Computed values

sodium lithium ruthenium oxide (Na2Li2RuO4) (C2/m), substitutional Hg impurity at the Li site, 1 in 6 | r2SCAN (remark: not the ground state) | computed largest energy gap near the Fermi level 0.313 eV | computed E_LUMO − E_HOMO 0.177 eV
intermetallic MnCo2Al (Fm-3m) | PBEsol+DMFT | largest lasting magnetic moment of any d shell in the paramagnetic regime 3.191 Bohr magnetons | largest instantaneous d-shell magnetic moment 3.424 Bohr magnetons
intermetallic Nb4RhPt3 (110) (P4/mmm), 7.9 Å film | PET-OMAD-S (machine-learned potential) | surface formation energy 2.53 J/m^2
rhenium chromium iron silicide (Re8CrFeSi6) (I-42m) | MACE-MPA-0 (machine-learned potential) | enthalpy of formation -0.21 eV per atom
Co10Ni5Pt (Immm) | PBEsol | volume 10.7 Å3/atom
Rb2Po3 (Cc) | r2SCAN | computed largest energy gap near the Fermi level 0.404 eV | computed E_LUMO − E_HOMO 0.404 eV
Ag4SiO4 (silver orthosilicate) (P4_2/n) | r2SCAN | a-axis lattice constant 7.416 Å | lattice parameter c 4.757 Å; vs measured: a = 7.317, c = 4.96 Å (diffraction)
IrSbAs (001) (P2_1/c), 14.7 Å film | SCAN (remark: doubtful: it includes the strain energy of another functional's geometry) | surface formation energy 1.31 J/m^2